Computed values

Compound; Space group; Method; Average volume per atom [Å^3/atom]; measured
Cu2NaNbS4; P-42m; r2SCAN+rVV10; 23.7; Cu2NaNbS4 (Ama2): volume 23.40 Å³/atom (150 K, diffraction)
AsMnRu; P-62m; r2SCAN meta-GGA; 14.8; volume 14.76 Å³/atom (diffraction)